gallium niobate (GaNbO$_4$) (I$\bar{4}$m2), constrained to the AlNbO$_4$ lattice by DFT (PBEsol) -> calculated band gap 1.77 eV
ordered Cu$_2$ZnSnSe$_{3.5}$S$_{0.5}$ (P1), under 4.5 GPa pressure by r2SCAN-L (remark: doubtful: the gap is so narrow that the bands may be crossed or inverted) -> calculated band gap 0.07 eV
La$_2$Ag$_4$ZnIn$_3$ (Amm2) by DFT (PBEsol) -> calculated band gap 0.00 eV
Hf2V2N3 (I4/mmm) by r2SCAN meta-GGA -> calculated band gap 0.00 eV
barium aluminum tantalate (Ba$_2$AlTaO$_6$) (Fm$\bar{3}$m), uniaxial strain ∥ [001]: +1.5% by CAM-B3LYP -> calculated band gap 8.27 eV
ZnCdSn2P3Sb (P1) by PBE0 -> calculated band gap 1.55 eV
B19 TiAu (Pmma), biaxially strained by +0.5% in the (001) plane by r2SCAN+SOC -> calculated band gap 0.00 eV
ordered Sn$_{0.5}$Ge$_{2.5}$N$_4$ (F$\bar{4}$3m), biaxially strained by -1.6% in the (001) plane by DFT (PBEsol) -> calculated band gap 1.81 eV
MnCo (Pmma), biaxially strained by +1% in the (001) plane by HSE06 hybrid DFT -> calculated band gap 0.00 eV
In$_5$GaN$_6$ (P2/m) by HSE12 -> calculated band gap 1.36 eV
ZrNbV$_4$ (F$\bar{4}$3m) by rev-vdW-DF2 -> calculated band gap 0.00 eV
LaGa$_3$Al (I4mm) by HSE06 hybrid DFT -> calculated band gap 0.00 eV
Mg2Zn3CdS2Se4 (P1), -4.5% biaxial strain in the (100) plane by HSE06 hybrid DFT -> calculated band gap 2.72 eV
Cd3Zn2STe4 (Cm), -3.6% biaxial strain in the (010) plane by vdW-DF3-opt2 -> calculated band gap 0.65 eV
copper germanium sulfide (Cu$_2$GeS$_3$) (Imm2) by HSE06 hybrid DFT (remark: doubtful) -> calculated band gap 0.75 eV [lab value: Cu2GeS3 (Cc): band gap = 1.59 eV (exciton photoluminescence)]
ordered In$_{0.8}$Ga$_{0.2}$P$_{0.4}$Sb$_{0.6}$ (R3m), biaxially strained by +0.8% in the (0001) plane by DFT (PBEsol) -> calculated band gap 0.00 eV